HSE06 predicts that TiTaRu₄GaGe (space group P4/mmm, #123) has a theoretical bandgap energy of 0.23 eV. PBEsol predicts that Nd2BeO3 (space group Immm) has a G-modulus of 95 GPa and a tensile modulus of 239 GPa. r²SCAN predicts that Nb2ReRu (space group Fm-3m) has a volume of 16.0 Å3/atom. r2SCAN+DMFT at 600 K gives SrLaNi₂O₆ (space group Fm3̄m, #225) (double counting: following, bands: r2scan, kelvin: 600) (remark: with mostly assumed scattering) an electronic contribution to the thermal conductivity of the paramagnetic phase at 600 K (DMFT) of 19.1 W/(m K). r2SCAN+rVV10 gives the (310) surface of LiTe3 (space group Im-3m) an electron work function of 4.73 eV. r²SCAN gives RaSnSeS2 (space group Pnma) an e-ph coupling parameter for 0.1 excess electrons per atom using the r²SCAN functional of 0.65, a logarithmic average phonon frequency ω_log at a doping of 0.1 electrons per atom in r2SCAN of 13.2 meV, a r2SCAN-based critical temperature for superconductivity in anisotropic theory under n-type doping of 0.1 electrons per atom of 3.9 K and a r2SCAN superconducting transition temperature at a doping of 0.1 electrons per atom of 3.9 K. HSE06 gives Cs₂Hg₃Se₄ (space group Ibam, #72) a theoretical bandgap energy of 2.27 eV. In experiments on Cs2Hg3Se4 (Ibam), the optical gap is 2.1 eV (at an unstated temperature). r²SCAN predicts that ordered Zr₀.₂Ti₀.₈C (space group R3̄m, #166) has a ΔHf of -0.94 eV per atom. r²SCAN predicts that Cr3C2N (space group P-62m) has a volume of 8.1 Å3/atom. r2SCAN+U gives the LuCu₆Ta₇O₂₂(011̄2) surface (space group R3̄, #148) an E_surf of 1.18 J/m2. r²SCAN gives CoAlO₃ (space group R3c, #161) (temperature: 300, grain: 20) a κL along the highest-κ direction at 300 K (r2SCAN, BTE) of 68.44 W/(m K), an average lattice thermal conductivity κL at 300 K without isotope scattering (Boltzmann transport equation, r2SCAN) of 60.41 W/(m K), a 4-phonon to total scattering rate ratio for heat-carrying modes (phonon BTE, r2SCAN, 300 K) of 1.7 %, a κ-weighted median phonon MFP (r2SCAN, BTE, 300 K) of 115.3 nm, a BTE-calculated LTC along the a axis at 300 K using r2SCAN of 56.29 W/(m K) and a r2SCAN lattice thermal conductivity κL in the b direction at 300 K from the phonon Boltzmann equation of 56.29 W/(m K). HSE06+D3 gives GeTe₂Se₂S₆O₁₈F₆ (space group P1̄, #2) a theoretical bandgap energy of 2.09 eV. r²SCAN predicts that PbO (space group Ibam, #72) has a theoretical minimum vertical gap between the valence and conduction bands of 2.65 eV. In the lab, PbO (P4/nmm) shows a smallest direct gap of 2.84 eV (300 K, optical absorption). r²SCAN gives ordered Hf₂Ni₂GaSb₀.₅As₀.₅ (space group C2, #5) a G-modulus of 86 GPa and a tensile modulus of 215 GPa. PBEsol predicts that CaAu2 (space group Imma) has a ΔHf of -0.68 eV per atom. r2SCAN+U+rVV10 predicts that beta-TiCl₃ has a ΔHf of -1.87 eV per atom. Experimentally, TiCl3 (trigonal) has a formation enthalpy of -721.7 kJ/mol (298 K). HSE06 predicts that MnAl4P4Se (space group R3m) has a net spin moment of 0.00 μ_B/atom. r2SCAN+U gives FeSO4 (space group Pnma) a net spin moment of 0.00 μ_B/atom. HSE06 predicts that Zr₂O₃S (space group Pcca, #54) has a theoretical bandgap energy of 2.02 eV. r²SCAN predicts that the GeBrCl(112̄0) surface (space group P3m1, #156) (remark: perhaps lowered by a distortion) has an E_surf of 0.03 J/m2. HSE06 gives PbTiS₃ (space group Pnma, #62) a theoretical bandgap energy of 1.25 eV. r²SCAN predicts that Sc3AgN (space group Pm-3m) has a ΔHf of -1.00 eV per atom. r²SCAN predicts that the SrMg₂Sb₂(011̄2) surface (space group P3̄m1, #164) has an E_surf of 0.62 J/m2. r2SCAN+rVV10 gives LiGa₃SnP₄ (space group P3m1, #156) a crystallographic density Dx of 4.04 g/cm^3 and an E_coh of 3.59 eV per atom.